DFT results

## chalcopyrite MgSiN2, (102) surface
r²SCAN results
specific surface energy: 2.38 J/m²

## Cu6Sn (P21/m)
r²SCAN results
ρ_calc: 8.80 g/cm^3
formation energy with respect to competing phases: 28 meV atom⁻¹
cohesive energy (E_coh): 3.78 eV per atom
DOS at the Fermi level: 0.29 per eV per atom

## hexagonal Te2Se (P63mc, no. 186)
r2SCAN+rVV10 results
modulus of elasticity in shear: 14 GPa
tensile modulus: 36 GPa

## Cu2Se (P4212)
r2SCAN+rVV10 results
bulk modulus B: 36 GPa

## triclinic AlPO4 (P1, no. 1)
r²SCAN results
ρ_calc: 2.58 g/cm^3
formation energy with respect to competing phases: 370 meV atom⁻¹
cohesive energy (E_coh): 5.55 eV per atom
lab value: AlPO4 (P3121): density = 2.57 g/cm³ (printed as specific gravity)

## tetragonal MgCN2 (I-42d, no. 122)
HSE06 results
theoretical bandgap energy: 5.52 eV

## triclinic KCd2MnO4(OH)4 (P-1, no. 2)
r²SCAN results
formation enthalpy: -1.28 eV per atom

## hexagonal Os6PtB7 (osmium platinum boride) (P-6m2, no. 187)
r²SCAN results
modulus of elasticity in shear: 198.4 GPa
tensile modulus: 502 GPa

## MgMo2O7 (R-3)
r²SCAN results
atomic volume: 19.0 Å^3/atom
lab value: MgMo2O7 (P21/c): volume = 15.68 Å³/atom (diffraction)

## Ag2OF (Pnna)
r²SCAN results
net magnetic moment μ: 0.00 μB per atom

## orthorhombic NaMg5Ni2O8 (sodium magnesium nickel oxide) (Immm, no. 71)
r2SCAN+U results
ρ_calc: 4.33 g/cm^3
formation energy with respect to competing phases: 23 meV atom⁻¹

## tetragonal LaCo2C2 (lanthanum cobalt carbide) (P4/mbm, no. 127)
r²SCAN results
maximum local magnetic moment: 0.57 μB
μ0M: 0.00 T
absolute value of the spin polarization at EF: 0.00 %
energy of the lowest non-ferromagnetic order relative to the ferromagnetic state: -15.7 meV per magnetic atom